Simulation summary

| Compound | Space group | Case | experiment | Functional | Remark | Result |
|---|---|---|---|---|---|---|
| TaWMo2 | P2/m | - | - | DFT-PBE | - | lattice constant a 2.785 Å; lattice constant b 4.502 Å; lattice constant c 5.315 Å; density 14.08 g/cm³; mean distance to the nearest neighbour 2.759 Å; β of the conventional cell 99.91 ° |
| AgBiF4 | Cmmm | - | - | DFT-PBE | - | mean electron mass 0.79 m_e |
| In3GaSe3S | P3m1 | +3% biaxial (0001) strain at constant perpendicular cell length | - | r²SCAN+rVV10 | - | lowest optical phonon at the zone centre (negative if imaginary) 16.78 cm⁻¹ |
| SnSi4Ge5 | I-4m2 | (001) biaxial strain, ε = -1.5% | - | GFN1-xTB (tight binding) | - | volume 23.6 Å³/atom |
| ZnWO4 | - | 2D slab, +1% equibiaxial in-plane strain | - | DFT-PBEsol | - | energy relative to the unstrained cell 1.093 meV/atom; mean in-plane stress, positive in tension 1.635 N/m |
| Mg3GaN | Pm-3m | - | - | DFT-PBE | - | Poisson's ratio (Hill average) 0.211; longitudinal speed of sound in a polycrystal 6.639 km/s; transverse speed of sound in a polycrystal 4.020 km/s; elastic Debye temperature 522.3 K |
| Si3C5 | P-43m | -2.25% biaxial strain in the (001) plane | - | DFT-PBE | - | lowest optical phonon at the zone centre (negative if imaginary) 379.1 cm⁻¹ |
| SrPbZr2O6 | Pmm2 | - | - | DFT (LDA) | - | elastic Debye temperature 421.6 K |
| ZrO2 | P42/nmc | - | highest zone-centre phonon 648 cm⁻¹ (tetragonal, powder, Raman spectroscopy) | CHGNet 0.3.0 (machine-learned potential) | without LO-TO splitting | top optical phonon 580 cm-1 |
| ZrTiN2Cl2 | Pmm2 | - | - | DFT (LDA) | doubtful | mean electron mass 0.42 m_e |
| ZrTe | P-6m2 | -0.75% biaxial strain in the (0001) plane | - | MACE-MPA-0 (machine-learned potential) | without LO-TO splitting | top optical phonon 195 cm-1 |
| Cs2CdSnCl6 | P4/mmm | - | - | PET-OMAD-S (machine-learned potential) | - | bulk modulus 28 GPa |
| shandite-type Ni3Pb2Se2 | R-3m | (10-10) biaxial strain, ε = -0.75% | unstrained Ni3Pb2Se2 (R-3m): volume 18.59 Å³/atom (diffraction) | MACE-MPA-0 (machine-learned potential) | - | volume 19.2 Å³/atom |
| GaAlSb2 | R3m | - | - | DFT-PBE | - | density 4.684 g/cm³; mean distance to the nearest neighbour 2.695 Å; lattice constant a 4.403 Å; lattice constant c 21.56 Å; mean distance from the Sb site to its 4 nearest neighbours 2.696 Å |
| Ir2PtPdSi4 | Pm | - | - | DFT-PBE | doubtful: it includes the strain energy of another functional's geometry | energy of formation -0.66 eV/atom |
| Ge4STe3 | Pm | (001) biaxial strain, ε = +0.75% | - | rev-vdW-DF2 | doubtful: the k-points may have missed a band edge, or a crossing of bands | theoretical band gap 0.43 eV |